Ba9Nb2O(CN2)N8 (P-1): calculated and measured properties

### Volume
| source | value | notes |
|---|---|---|
| r2SCAN | 20.58 Å³/atom | calculated |
| r²SCAN+rVV10 | 20.22 Å³/atom | calculated |
| lab | 20.44 Å³/atom | diffraction |